DFT results

When HfTi3AlN3 (P-3m1) is calculated with WC, the calculated band gap is 0.00 eV. When VSnSe4 (P-3m1) is calculated with LDA (remark: doubtful: the average over energy may be far from the value at the Fermi level itself, and can even change the other way), the density of states within about 0.2 eV of the Fermi level is 0.465 states/eV per atom. When orthorhombic BaTiO₃ (biaxial ε∥ = +2.4%, (100) plane) is calculated with rigid-ion Morse (force field) (remark: doubtful), the volume is 13.1 Å³ per atom. In experiments on unstrained BaTiO3 (Amm2), the volume is 12.87 Å³/atom (diffraction). When As1 F1 Mg1 Zn1 (P6̄m2) is calculated with PBE+D3, the volume is 19.1 Å³ per atom. When Fe1 Mn1 (P4/mmm) is calculated with PBEsol (remark: doubtful), the density is 9.126 g/cm³, the mean distance to the nearest neighbour is 2.421 Å, the lattice constant a is 2.421 Å, the lattice constant c is 3.438 Å and the mean distance from the Mn site to its 12 nearest neighbours is 2.425 Å. We ran r2SCAN on Ni1 Ti2 (Fd3̄m) (uniaxially strained by -1.2% along [001]) and found that its density of states within about 0.4 eV of the Fermi level is 1.299 states/eV per atom. We ran GFN1-xTB (tight binding) on MnP-type NiSi (Pnma) (biaxial ε∥ = +2%, (001) plane) (remark: doubtful: it relaxed to a cell whose proportions differ from the given one's by over 8%) and found that its energy relative to the unstrained cell is 4.281 meV/atom and its mean in-plane stress, positive in tension is 2.373 GPa. We ran GFN1-xTB (tight binding) on As3 Ga4 P1 (R3m) and found that its volume is 23.6 Å³ per atom. When Cs1 Ga1 Te2 (C2/c) is calculated with HSE06@PBE, the calculated smallest direct gap is 2.181 eV. When Ge1 Se1 Sn1 Te1 (R3m) (under biaxial strain of +3% in the (0001) plane, other dimensions fixed) is calculated with PBEsol, the mean distance to the nearest neighbour is 2.884 Å, the shortest distance from Ge to its first shell of neighbours is 2.889 Å and the longest distance from Ge to its first shell of neighbours is 3.071 Å. We ran PBE on Fe3 Ge1 Zr2 (P6₃/mmc) and found that its net magnetic moment is 0.66 μB per atom. When O4 Ta1 Ti1 (R3̄m) is calculated with PBEsol, the calculated band gap is 0.00 eV. We ran PET-OMat-S (machine-learned potential) on Se5 Te1 Zn6 (P3m1) and found that its elastic constant C44 is 21.12 GPa, its Poisson's ratio (Hill average) is 0.295, its longitudinal speed of sound in a polycrystal is 4.083 km/s, its transverse speed of sound in a polycrystal is 2.201 km/s and its elastic Debye temperature is 251.5 K. When Nb1 P1 Se1 (Immm) is calculated with PBEsol, the calculated band gap is 0.00 eV. When Ge1 Pt1 (F4̄3m) is calculated with PBEsol, the density of states within about 0.2 eV of the Fermi level is 0.424 states/eV per atom and the mean Fermi velocity is 9.416 10⁵ m/s. We ran WC on Ag1 Cl2 Na1 (P3̄m1) (biaxial ε∥ = -2.25%, (0001) plane) and found that its calculated smallest direct gap is 1.506 eV. We ran AM05 on C1 Hf1 Mo2 N2 (I4/mmm) (remark: doubtful: it includes the strain energy of another functional's geometry) and found that its formation energy is -0.66 eV per atom. When Ge1 Ru4 Si3 (R3) is calculated with PBEsol, the calculated smallest direct gap is 0.295 eV. We ran r²SCAN+rVV10 on Ir3CuAl12 (Pmm2) (at 5 GPa) and found that its calculated band gap is 0.00 eV. We ran PBEsol on matlockite-type SrFBr (P4/nmm) and found that its lattice constant a is 4.185 Å, its lattice constant c is 7.288 Å, its density is 4.854 g/cm³ and its mean distance to the nearest neighbour is 2.730 Å. In experiments on SrFBr (P4/nmm), a = 4.218, c = 7.337 Å (PbFCl type). We ran PBE on As1 Ga2 In2 N3 (Pm) (uniaxially strained by -0.75% along [100]) and found that its longest distance from N to its first shell of neighbours is 2.259 Å. When Fe2 O6 Sc1 Y1 (P3̄m1) is calculated with MACE-MPA-0 (machine-learned potential) (remark: without LO-TO splitting), the highest zone-center phonon frequency is 623 cm⁻¹. We ran TPSS on L21 Co₂MnGa and found that its density of states within about 0.2 eV of the Fermi level is 0.535 states/eV per atom, its mean Fermi velocity is 2.144 10⁵ m/s, its spin polarisation near the Fermi level is 71.62 % and its largest spin moment on one atom is 2.654 μB. Experiment gives it an ordered moment of 3 μB (L21, for Mn). When Ta (Fm3̄m) is calculated with WC, the density of states at the Fermi level is 1.167 states/eV per atom and the mean Fermi velocity is 5.916 10⁵ m/s. We ran optB88-vdW on Cs4RhCuC4 (P-3m1) and found that its calculated smallest direct gap is 0.956 eV. When C6 Si1 Ta5 (P31m) is calculated with MACE-MPA-0 (machine-learned potential), the lowest optical phonon at the zone centre (negative if imaginary) is 73.92 cm⁻¹. We ran PET-OMat-S (machine-learned potential) on C1 Ge2 Si2 Ta1 (P3m1) and found that its volume is 18.1 Å³ per atom. We ran LDA (VWN) on Fe (Fm3̄m) (remark: doubtful) and found that its density of states within about 0.2 eV of the Fermi level is 1.607 states/eV per atom, its mean Fermi velocity is 3.805 10⁵ m/s, its Drude plasma energy (mean over directions) is 8.582 eV and its resistivity times mean free path, ρλ (mean over directions) is 3.067 10⁻¹⁶ Ω m². Experimentally, Fe (Im-3m) has a plasma energy of 4.1 eV. When GaB3N2P2 (P3m1) is calculated with PET-OMat-S (machine-learned potential), the bulk modulus is 174 GPa. We ran PET-OMat-S (machine-learned potential) on Al1 In2 P2 Sb1 (Imm2) and found that its volume is 27.5 Å³ per atom. We ran GW (G₀W₀@PBE) on A-type Y₂O₃ (P3̄m1) (at p = 5 GPa) and found that its calculated band gap is 5.85 eV. Measurements on Y2O3 (Ia-3) at ambient pressure find a band gap of 5.8 eV. We ran LDA on W2TeO9 (Cmmm) (+3% shear strain between [100] and [001]) and found that its hole mass (harmonic mean over directions) is 1.681 m_e.